KBiP4O12 (P21/c): calculated and measured properties

### Volume
| source | value | notes |
|---|---|---|
| expt. | 13.50 Å³/atom | diffraction |
| r2SCAN meta-GGA | 13.68 Å³/atom | calculated |